Simulation summary

We ran r²SCAN+rVV10 on the strontium bismuth sulfide Sr$_{7}$Bi$_{2}$S$_{10}$ (space group C2, No. 5) and found that its incompressibility is 44 GPa.

We ran r²SCAN on the Mg-Ni-Pt compound Mg$_{2}$Ni$_{3}$Pt (space group R-3m, No. 166) and found that its incompressibility is 147 GPa.

We ran r²SCAN+rVV10 on the magnesium zinc chloride MgZn$_{2}$Cl$_{6}$ (space group P-31m, No. 162) and found that its incompressibility is 26 GPa.

We ran r²SCAN on InAs$_{3}$O$_{9}$ (space group Pna2$_{1}$, No. 33) and found that its incompressibility is 33 GPa.

When CaYAlO$_{4}$ (CALYO) (space group I4mm, No. 107) is calculated with r²SCAN, the incompressibility is 180 GPa.

We ran r²SCAN on BaSrMgWO$_{6}$ (space group F-43m, No. 216) and found that its incompressibility is 141 GPa.

We ran r²SCAN on Li$_{2}$CaMg$_{4}$Al$_{2}$N$_{6}$ (space group P-1, No. 2) and found that its incompressibility is 101 GPa.

We ran r²SCAN on the barium yttrium copper oxide Ba$_{2}$YCu$_{3}$O$_{6}$ (space group P4/mmm, No. 123) and found that its incompressibility is 100 GPa. Experiment gives Ba2YCu3O6 (tetragonal, P4/mmm) a bulk modulus of 125 GPa (high-pressure X-ray diffraction).

When ilmenite-type lithium tantalate is calculated with r²SCAN+rVV10, the incompressibility is 98 GPa. In experiments on LiTaO3 (trigonal, R3c), the bulk modulus is 126.36 GPa (298 K, Hill average of measured adiabatic single-crystal elastic constants).

When half-Heusler ZrCoSb is calculated with r²SCAN+rVV10, the incompressibility is 150 GPa. When it is measured, the bulk modulus is 135 GPa.

We ran r²SCAN on the yttrium scandium sulfide Y$_{5}$Sc$_{2}$S$_{8}$ (space group Immm, No. 71) and found that its incompressibility is 88 GPa.

When the yttrium iron molybdenum oxide Y$_{17}$FeMo$_{6}$O$_{36}$ (space group P1, No. 1) is calculated with r²SCAN+U, the incompressibility is 159 GPa.

We ran r²SCAN on the copper manganese sulfide CuMnS$_{2}$ (space group Pna2$_{1}$, No. 33) and found that its incompressibility is 73 GPa.

When KPd$_{4}$Se$_{2}$F$_{4}$ (space group P-42m, No. 111) is calculated with r²SCAN, the incompressibility is 36 GPa.

When Ag$_{3}$SiO$_{4}$ (space group P4/nmm, No. 129) is calculated with r²SCAN, the incompressibility is 92 GPa.

We ran r²SCAN on the gold aluminum telluride AuAlTe$_{2}$ (space group I-42d, No. 122) and found that its incompressibility is 56 GPa.

When Zr$_{3}$TeO$_{8}$ (space group P1, No. 1) is calculated with r²SCAN, the incompressibility is 165 GPa.

When TlBa4Mo5O20 (space group I41/a) is calculated with r²SCAN+U, the incompressibility is 61 GPa.

When Rb3Bi2V3O12 (space group C2/c) is calculated with r²SCAN, the incompressibility is 41 GPa.

We ran r²SCAN on SrPb$_{2}$NdGaTi$_{3}$O$_{12}$ (space group P1, No. 1) and found that its incompressibility is 150 GPa.

When ScWO$_{4}$Cl (space group P4/nmm, No. 129) is calculated with r²SCAN, the incompressibility is 57 GPa.

We ran r²SCAN on the zinc beryllium telluride ZnBe$_{3}$Te$_{4}$ (space group P-4m2, No. 115) and found that its incompressibility is 57 GPa.

When CsTi$_{9}$Sb$_{6}$Te$_{6}$ (space group P-31m, No. 162) is calculated with r²SCAN+rVV10, the incompressibility is 29 GPa.

When PdCu4AgAu6 (space group Pmmm) is calculated with r²SCAN, the incompressibility is 153 GPa.